compound; symmetry; case; theory; remark; result; measured
monoclinic Sr2SbVO6; No. 6; +2% uniaxial strain along [100]; GGA-PBE; -; volume per atom 16 Å³/atom; -
monoclinic Ca5CdO6; No. 8; -; HSE06; -; calculated band gap 3.8 eV; -
trigonal MgCdZnTe3; No. 156; -; MACE-MPA-0+D3(BJ) (machine-learned potential); -; heat of formation -0.5 eV/atom; -
Ga6N5P; Cm; -; PET-OMat-S (machine-learned potential); -; heat of formation -0.4 eV/atom; -
tetragonal AlGaN2; No. 123; +1% uniaxial strain along [110], other dimensions held; r²SCAN; -; calculated band gap 1.7 eV; -
NiIn2S4; Fd-3m; -; HSEsol; -; highest spin magnetic moment among all atomic sites 1.323 Bohr magnetons; -
Al3As2Sb; I-4m2; -; PBE+D3; doubtful; static dielectric constant ε_0 12; -
orthorhombic indium bismuthide; No. 71; -1% uniaxial strain along [100]; GGA-PBEsol; -; "longest In bond length in the first coordination shell 3.296 Å; average transverse strain 0.194 %"; -
tetragonal Cs2LiInCl6; No. 123; +1.2% uniaxial strain along [110]; GGA-PBEsol; -; "lattice parameter a 5.166 Å; lattice parameter c 10.54 Å; ρ 3.543 g/cc; mean NN distance 2.697 Å; d_min(Cs–first shell) 3.424 Å; longest Cs bond length in the first coordination shell 3.424 Å"; -
cubic MnPtNiGe; No. 216; -; GGA-PBE; -; "electronic DOS in a window of about ±0.2 eV centered on the Fermi energy 0.582 states/eV per atom; avg. Fermi velocity v_F 4.818 10⁵ m/s; spin polarization around the Fermi energy -18.47 %; highest spin magnetic moment among all atomic sites 3.557 Bohr magnetons"; -
Ba2TiSnO6; Amm2; +2% uniaxial strain along [001], other dimensions held; r²SCAN; -; calculated band gap 2.7 eV; -
tetragonal AlCu; No. 123; -0.75% uniaxial strain along [110]; EAM (force field); doubtful: it relaxed to a cell whose proportions differ from the given one's by over 8%; volume per atom 13 Å³/atom; unstrained AlCu (C2/m): volume 14.03 Å³/atom (diffraction)
CsCl-type MnRh; -; -2% biaxial strain in the (001) plane; revPBE; -; volume per atom 14 Å³/atom; unstrained MnRh (Pm-3m): volume 14.20 Å³/atom (diffraction)
gallium phosphide; -; -; HSE06; -; calculated band gap 2.3 eV; band gap 2.24 eV (300 K)
orthorhombic Ag4SSe; No. 38; -; GGA-PBE; -; volume per atom 24 Å³/atom; -
orthorhombic Co2PtPd3Ni6; No. 25; -; AM05; -; total magnetic moment per atom 0.8 μ_B/atom; -